Computed values

LAK run on fluorite-type lutetium dihydride finished: lattice parameter a = 5.043 Å; vs measured: a = 5.032 Å (cubic fluorite, powder XRD)
MS2 run on pyrite-type platinum diantimonide finished: G (polycrystalline average) = 67.0 GPa, effective isotropic Young modulus Y = 170 GPa, Poisson coefficient ν in the isotropic approximation = 0.269, c11 = 245 GPa, c12 = 61.2 GPa, c13 = 61.2 GPa; vs measured: C11 = 260 GPa (pyrite, single crystal, 298 K, ultrasonic pulse-echo), C12 = 68 GPa (pyrite, single crystal, 298 K, ultrasonic pulse-echo)
LAK run on CdCl2-type nickel iodide finished: Ni spin moment = 1.49 μ_B; vs measured: ordered moment = 1.6 μB (for Ni, at 4.2 K)
LDA run on CuHgO6Se2 (P2_1/c) finished: ΔEf = -0.9 eV/atom
optB88-vdW run on CSTi2 MAX phase finished: lattice parameter a = 3.207 Å, cell parameter along the c axis = 11.249 Å; vs measured: a = 3.21, c = 11.22 Å (MAX phase)
PBE run on xenotime thulium phosphate (remark: the highest polar mode's) finished: zone-center TO phonon frequency = 1018 cm⁻¹
HSE06 run on SeCl4 (C2/c) (remark: it relaxed far from the starting structure) finished: calculated band gap Eg = 4.1 eV
MS2 run on almandine (Al2Fe3O12Si3) finished: lattice parameter a = 11.508 Å; vs measured: a = 11.525 Å (garnet, synthetic, anhydrous)
revTPSS run on pyrochlore yttrium dititanate finished: G (polycrystalline average) = 105 GPa, effective isotropic Young modulus Y = 267 GPa, Poisson coefficient ν in the isotropic approximation = 0.270, c11 = 342 GPa, c12 = 119 GPa, c13 = 119 GPa; vs measured: C11 = 329.5 GPa (single crystal, resonant ultrasound spectroscopy)
BLYP run on TmNi2B2C (I4/mmm) (remark: 4f moments left out) finished: magnetic moment per atom = 0.0 Bohr magnetons per atom
PBE run on spinel LiO4Ti2 (remark: the same as without the splitting, since it is a metal in PBE) finished: maximum Gamma-point phonon wavenumber with the LO-TO correction = 615 cm⁻¹
G₀W₀@PBE run on spinel tin nitride (Fd-3m), r2SCAN-optimized structure finished: calculated direct band gap = 1.36 eV; vs measured: band gap = 1.55 eV (γ, spinel)